DFT results

cubic perovskite SrHfO3, -0.8% uniaxial strain along [110]; DFT-PBE; mass density 7.386 g/cm³; average nearest-neighbor distance ⟨dNN⟩ 2.234 Å; shortest O–neighbor distance in the first coordination shell 2.064 Å; longest O–X distance (X = first-shell neighbor) 2.071 Å; strain averaged over the two transverse directions 0.215 % [measured: unstrained SrHfO3 (orthorhombic perovskite, Pnma): density 7.6 g/cm³]
monoclinic Ag3Au3Bi2 intermetallic (Pm), at 1.5 GPa; DFT-PBEsol; mass density 13.98 g/cm³; average nearest-neighbor distance ⟨dNN⟩ 2.861 Å; average Au-site bond length (first coordination sphere) 2.948 Å
orthorhombic lithium lead oxide Li4PbO4 (Cmcm); DFT-PBEsol; mass density 5.056 g/cm³; average nearest-neighbor distance ⟨dNN⟩ 1.960 Å; unit-cell parameter a 8.345 Å; lattice parameter b 7.193 Å; c lattice constant 6.543 Å; Pb-site bond length averaged over the 4 nearest neighbours 2.084 Å [measured: density 4.98 g/cm³ (orthorhombic), a = 8.314, b = 7.298, c = 6.52 Å (diffraction, on the paper's own axes)]
hexagonal tantalum tungsten molybdenum arsenide TaWMoAs3 (P-6m2); DFT-PBEsol; mass density 11.69 g/cm³; average nearest-neighbor distance ⟨dNN⟩ 2.551 Å; unit-cell parameter a 3.332 Å; c lattice constant 20.26 Å; As-site bond length averaged over the 6 nearest neighbours 2.560 Å
tetragonal indium niobium oxide InNbO4 (I41md), at 15 GPa; DFT-PBEsol; mass density 6.558 g/cm³; average nearest-neighbor distance ⟨dNN⟩ 1.945 Å; smallest separation between any indium atom and another atom 2.021 Å
Ge2Pb3C3Sn2 (R3m); DFT (LDA); mass density 8.186 g/cm³; average nearest-neighbor distance ⟨dNN⟩ 2.353 Å; unit-cell parameter a 3.605 Å; c lattice constant 56.26 Å; average Pb-site bond length (first coordination sphere) 2.249 Å
cubic Ca3PCl3 (Pm-3m); DFT-PBEsol; mass density 2.407 g/cm³; average nearest-neighbor distance ⟨dNN⟩ 2.811 Å; unit-cell parameter a 5.622 Å; P-site bond length averaged over the 6 nearest neighbours 2.811 Å [measured: a = 5.683 Å (diffraction)]
orthorhombic ThPt intermetallic (Cmcm); DFT-r2SCAN; mass density 14.38 g/cm³; average nearest-neighbor distance ⟨dNN⟩ 3.006 Å; unit-cell parameter a 3.937 Å; lattice parameter b 11.26 Å; c lattice constant 4.453 Å; Pt-site bond length averaged over the 9 nearest neighbours 3.088 Å [measured: a = 3.9, b = 11.09, c = 4.454 Å (on the paper's own axes)]
hexagonal tungsten selenide WSe3 (P6/mmm); DFT-r2SCAN; mass density 5.429 g/cm³; average nearest-neighbor distance ⟨dNN⟩ 2.463 Å; unit-cell parameter a 9.543 Å; c lattice constant 4.895 Å; smallest separation between any tungsten atom and another atom 2.447 Å
tetragonal ordered Ga0.5Al0.5P (P-4m2); DFT-PBEsol; mass density 3.246 g/cm³; average nearest-neighbor distance ⟨dNN⟩ 2.361 Å; unit-cell parameter a 3.859 Å; c lattice constant 5.450 Å; P-site bond length averaged over the 4 nearest neighbours 2.362 Å
rock-salt PbTe (Fm-3m); DFT-PBEsol; mass density 8.342 g/cm³; average nearest-neighbor distance ⟨dNN⟩ 3.218 Å; unit-cell parameter a 6.436 Å; Pb-site bond length averaged over the 6 nearest neighbours 3.218 Å [measured: density 8.1 g/cm³, a = 6.454 Å (300 K)]
trigonal InGaAsBi (P3m1); DFT-PBE; mass density 6.156 g/cm³; average nearest-neighbor distance ⟨dNN⟩ 2.692 Å; unit-cell parameter a 4.425 Å; c lattice constant 7.450 Å; Bi-site bond length averaged over the 4 nearest neighbours 2.860 Å
hexagonal lutetium gallium scandium selenide Lu2GaScSe6 (P-6m2); DFT (LDA); mass density 6.204 g/cm³; average nearest-neighbor distance ⟨dNN⟩ 2.596 Å; unit-cell parameter a 4.256 Å; c lattice constant 16.01 Å; average Se-site bond length (first coordination sphere) 2.639 Å
tetragonal sodium copper mercury telluride NaCuHgTe2 (P-4m2); DFT-PBEsol; mass density 6.475 g/cm³; average nearest-neighbor distance ⟨dNN⟩ 2.813 Å; unit-cell parameter a 4.551 Å; c lattice constant 6.715 Å; Cu-site bond length averaged over the 4 nearest neighbours 2.804 Å
tetragonal FeCoNi6 intermetallic (P4/mmm); DFT-PBEsol; mass density 9.217 g/cm³; average nearest-neighbor distance ⟨dNN⟩ 2.455 Å; unit-cell parameter a 3.476 Å; c lattice constant 6.964 Å; Fe-site bond length averaged over the 12 nearest neighbours 2.463 Å
orthorhombic ScTiPt2 intermetallic (Amm2); DFT-PBEsol; mass density 11.98 g/cm³; average nearest-neighbor distance ⟨dNN⟩ 2.644 Å; unit-cell parameter a 4.355 Å; lattice parameter b 3.083 Å; c lattice constant 9.973 Å; Ti-site bond length averaged over the 9 nearest neighbours 2.807 Å
TaNbP2 (Pmm2); DFT-PBEsol; mass density 8.974 g/cm³; average nearest-neighbor distance ⟨dNN⟩ 2.520 Å; unit-cell parameter a 3.287 Å; lattice parameter b 3.318 Å; c lattice constant 5.697 Å; P-site bond length averaged over the 6 nearest neighbours 2.521 Å
SnMgSe2 (P-6m2); r2SCAN+rVV10; mass density 3.816 g/cm³; average nearest-neighbor distance ⟨dNN⟩ 2.612 Å; unit-cell parameter a 4.171 Å; c lattice constant 17.39 Å; Mg-site bond length averaged over the 3 nearest neighbours 2.439 Å
hexagonal tantalum nitride TaN (P63mc); DFT-r2SCAN; mass density 12.50 g/cm³; average nearest-neighbor distance ⟨dNN⟩ 1.962 Å; unit-cell parameter a 3.134 Å; c lattice constant 6.087 Å; Ta-site bond length averaged over the 4 nearest neighbours 2.072 Å [measured: TaN (hexagonal): density 14.36 g/cm³ (X-ray density)]
monoclinic Co2AgCu3 intermetallic (Pm); DFT-PBEsol; mass density 9.624 g/cm³; average nearest-neighbor distance ⟨dNN⟩ 2.499 Å; unit-cell parameter a 4.383 Å; lattice parameter b 2.579 Å; c lattice constant 6.356 Å; conventional unit-cell parameter β 91.22 degrees
orthorhombic molybdenum niobium nitride Mo3NbN4 (Cmmm); DFT-PBEsol; mass density 9.069 g/cm³; average nearest-neighbor distance ⟨dNN⟩ 2.129 Å; unit-cell parameter a 5.623 Å; lattice parameter b 8.525 Å; c lattice constant 3.337 Å; Mo-site bond length averaged over the 6 nearest neighbours 2.160 Å
cubic barium iron iodide Ba2FeI6 (Fm-3m); DFT (LDA); mass density 6.213 g/cm³; average nearest-neighbor distance ⟨dNN⟩ 2.812 Å; unit-cell parameter a 10.53 Å; Ba-site bond length averaged over the 12 nearest neighbours 3.723 Å
cubic K2TaSbO6 (Fm-3m); DFT-PBEsol; mass density 6.281 g/cm³; average nearest-neighbor distance ⟨dNN⟩ 2.152 Å; unit-cell parameter a 7.960 Å; Sb-site bond length averaged over the 6 nearest neighbours 1.995 Å
B2 CoGa; DFT-PBE; mass density 8.912 g/cm³; average nearest-neighbor distance ⟨dNN⟩ 2.497 Å; unit-cell parameter a 2.883 Å; Co-site bond length averaged over the 8 nearest neighbours 2.497 Å [measured: a = 2.875 Å (B2)]
demicheleite-(I) (BiSI); PBE+D3(BJ); mass density 6.822 g/cm³; average nearest-neighbor distance ⟨dNN⟩ 2.821 Å; unit-cell parameter a 8.455 Å; lattice parameter b 4.158 Å; c lattice constant 10.19 Å; I-site bond length averaged over the 2 nearest neighbours 3.219 Å [measured: density 6.75 g/cm³ (paraelectric phase I, X-ray density), a = 8.513, b = 4.176, c = 10.262 Å (powder X-ray diffraction, on the paper's own axes)]
zinc-blende AlAs (F-43m); DFT-PBEsol; mass density 3.690 g/cm³; average nearest-neighbor distance ⟨dNN⟩ 2.460 Å; unit-cell parameter a 5.682 Å; As-site bond length averaged over the 4 nearest neighbours 2.460 Å [measured: density 3.732 g/cm³ (sphalerite, 293 K, X-ray density), a = 5.64 Å (zincblende (B3))]
rhombohedral lithium tin molybdenum oxide Li2SnMoO6 (R3); DFT-PBE; mass density 5.031 g/cm³; average nearest-neighbor distance ⟨dNN⟩ 1.948 Å; unit-cell parameter a 5.187 Å; c lattice constant 13.79 Å; Sn-site bond length averaged over the 6 nearest neighbours 2.089 Å
FeSi-type RuSi; DFT-r2SCAN; mass density 8.219 g/cm³; average nearest-neighbor distance ⟨dNN⟩ 2.380 Å; unit-cell parameter a 4.708 Å; Ru-site bond length averaged over the 13 nearest neighbours 2.694 Å [measured: density 8.25 g/cm³ (FeSi type), a = 4.7 Å (cubic, T^4)]
L12 AuAg3 (Pm-3m); DFT-PBEsol; mass density 12.95 g/cm³; average nearest-neighbor distance ⟨dNN⟩ 2.868 Å; unit-cell parameter a 4.056 Å; Ag-site bond length averaged over the 12 nearest neighbours 2.868 Å
rhombohedral RuNiAl4 intermetallic (R-3m); DFT-PBEsol; mass density 4.700 g/cm³; average nearest-neighbor distance ⟨dNN⟩ 2.466 Å; unit-cell parameter a 4.035 Å; c lattice constant 20.12 Å; Al-site bond length averaged over the 10 nearest neighbours 2.717 Å
B-V2O5 (C2/c); DFT-r2SCAN; mass density 4.236 g/cm³; average nearest-neighbor distance ⟨dNN⟩ 1.701 Å; unit-cell parameter a 11.88 Å; lattice parameter b 4.649 Å; c lattice constant 5.319 Å; conventional unit-cell parameter β 103.8 degrees [measured: a = 11.964, b = 4.699, c = 5.325 Å (powder, on the paper's own axes); V2O5 (rhombic, Pmmn): density 3.357 g/cm³ (291 K)]
trigonal As2PI (P3m1); PBE+D3(BJ); mass density 5.624 g/cm³; average nearest-neighbor distance ⟨dNN⟩ 2.655 Å; unit-cell parameter a 3.689 Å; c lattice constant 23.13 Å; average I-site bond length (first coordination sphere) 3.191 Å